First-principles data

Crystal; Symmetry; System; expt.; Theory; Remark; Result
Sc3Al2N5; C2/m; neutral He interstitial, 30-atom cell; -; PBE0; -; "calculated max. energy gap near E_F 2.553 eV; calculated gap between the highest occupied and lowest unoccupied levels 2.553 eV"
ordered Mg0.5Hg0.5Se; No. 160; Se-site As (As_Se) (next to 1 Hg and 3 Mg), 25% As; -; B3LYP; -; "calculated max. energy gap near E_F 0.277 eV; calculated gap between the highest occupied and lowest unoccupied levels 0.000 eV"
ZrBaO3; No. 65; neutral Zr-site vacancy (V_Zr), under +0.8% of biaxial strain in the (110) plane, 30-atom cell; undoped ZrBaO3 (cubic perovskite, Pm-3m): band gap 5.3 eV; PBE; -; "calculated max. energy gap near E_F 3.337 eV; calculated gap between the highest occupied and lowest unoccupied levels 0.000 eV"
Na4PBr; No. 166; Br-site Te (Te_Br), 1 in 4; -; r2SCAN; doubtful: the moment doesn't fit the electron count, so bands are partly filled on this k-mesh; "calculated max. energy gap near E_F 0.615 eV; calculated gap between the highest occupied and lowest unoccupied levels 0.000 eV"
Tl3ClBr2; No. 187; Tl-site Zn (Zn_Tl) (next to 6 Br), under -2.4% of biaxial strain in the (0001) plane (on the ordered crystal's own axes), 1 in 12; -; PBE+rVV10L; -; "calculated max. energy gap near E_F 2.224 eV; calculated gap between the highest occupied and lowest unoccupied levels 0.000 eV"
ordered AlP0.5As0.5; No. 160; Al-site Zn (Zn_Al) (next to 4 As), 1 in 16; -; HSEsol; -; "calculated max. energy gap near E_F 1.587 eV; calculated gap between the highest occupied and lowest unoccupied levels 0.000 eV"
ordered Hf0.5Zr0.5O2; No. 115; neutral Zr interstitial (Zr_i), under -0.75% of biaxial strain in the (001) plane, 24-atom cell; -; HSE06@PBE; -; "calculated max. energy gap near E_F 2.949 eV; calculated gap between the highest occupied and lowest unoccupied levels 1.800 eV"
PbSi5C6; No. 156; neutral C-site vacancy (V_C) (site 1 of 6), 36-atom cell; -; HSEsol; doubtful: the moment doesn't fit the electron count, so bands are partly filled on this k-mesh; "calculated max. energy gap near E_F 0.832 eV; calculated gap between the highest occupied and lowest unoccupied levels 0.000 eV; net spin magnetisation per cell 1.333 μB; largest atomic spin magnetic moment 0.151 μB"
α-Al2O3; No. 167; -; band gap 8.8 eV (α, direct); PBE0@PBE; -; "calculated max. energy gap near E_F 8.403 eV; calculated gap between the highest occupied and lowest unoccupied levels 8.403 eV"
Ge3SSeTe; P3m1; neutral Se vacancy, 24-atom cell; -; LDA; -; "calculated max. energy gap near E_F 0.349 eV; calculated gap between the highest occupied and lowest unoccupied levels 0.349 eV"
orthorhombic SiS2; -; S-site P (P_S), 1 in 24; -; HSE06@PBE; doubtful; calculated max. energy gap near E_F 1.767 eV
Li3N; No. 191; under +1% of biaxial strain in the (0001) plane; unstrained Li3N (P6/mmm): band gap 2.2 eV (300 K); HSE06; -; "calculated max. energy gap near E_F 2.002 eV; calculated gap between the highest occupied and lowest unoccupied levels 2.002 eV"
ZrS2; No. 164; neutral S-on-Zr antisite (S_Zr), under -4.5% of biaxial strain in the (0001) plane, 27-atom cell; undoped ZrS2 (P-3m1): band gap 1.78 eV (single crystal, optical absorption); PBE0@PBE; -; "calculated max. energy gap near E_F 2.015 eV; calculated gap between the highest occupied and lowest unoccupied levels 2.015 eV"
ordered Ge0.25Sn0.75O2; No. 10; neutral Sn-on-Ge antisite (Sn_Ge), 48-atom cell; -; HSE06@PBE; -; "calculated max. energy gap near E_F 2.927 eV; calculated gap between the highest occupied and lowest unoccupied levels 2.927 eV"
Sc2AlN3; C2/m; O substituting for N (site 4 of 4), 16.7% O; -; PBEsol; -; "calculated max. energy gap near E_F 0.785 eV; calculated gap between the highest occupied and lowest unoccupied levels 0.000 eV"
HgS; No. 154; S-site I (I_S), 1 in 12; undoped HgS (α (cinnabar, hexagonal), P3121): band gap 2.0 eV; PBE+D3; -; "calculated max. energy gap near E_F 0.954 eV; calculated gap between the highest occupied and lowest unoccupied levels 0.000 eV"
ordered In0.5Al0.5N; No. 156; N-site O (O_N) (next to 3 Al and 1 In), 1 in 18; In0.5Al0.5N (alloy, wurtzite, P63mc): optical gap 2.56 eV (film, sputtered on sapphire, degenerate n-type 10^20-10^21 cm-3, Burstein-Moss shifted); r2SCAN; -; "calculated max. energy gap near E_F 1.040 eV; calculated gap between the highest occupied and lowest unoccupied levels 0.000 eV"
Al4P3N; P-43m; Ge substituting for P, 1 in 12; -; HSE06; -; "calculated max. energy gap near E_F 0.572 eV; calculated gap between the highest occupied and lowest unoccupied levels 0.572 eV; largest atomic spin magnetic moment 0.282 μB"
ScSbSTe2; -; Sb-site Ge (Ge_Sb) in a sheet, 14.3% Ge; -; PBE; doubtful: the moment doesn't fit the electron count, so bands are partly filled on this k-mesh; "calculated max. energy gap near E_F 1.051 eV; calculated gap between the highest occupied and lowest unoccupied levels 0.000 eV"
Cd3ZnSe4; P-43m; -; -; r2SCAN; -; "calculated max. energy gap near E_F 1.172 eV; calculated gap between the highest occupied and lowest unoccupied levels 1.172 eV"
BiSbSeTe2; -; two-dimensional structure; -; PBE+D3(BJ); -; "calculated max. energy gap near E_F 0.725 eV; calculated gap between the highest occupied and lowest unoccupied levels 0.725 eV"
Sn3PbO8; No. 65; neutral Sn-site vacancy (V_Sn) (site 1 of 2), 24-atom cell; -; HSEsol; doubtful; calculated max. energy gap near E_F 0.569 eV
NbK3O8; No. 121; O-site N (N_O) (3-fold site), 1 in 16; -; PBE0@PBE; -; "calculated max. energy gap near E_F 3.984 eV; calculated gap between the highest occupied and lowest unoccupied levels 3.984 eV; net spin magnetisation per cell 1 μB; largest atomic spin magnetic moment 0.247 μB"
Hf3Zr3N4O6; Cm; neutral O vacancy (site 2 of 6), 32-atom cell; -; r2SCAN; -; "calculated max. energy gap near E_F 1.831 eV; calculated gap between the highest occupied and lowest unoccupied levels 1.176 eV"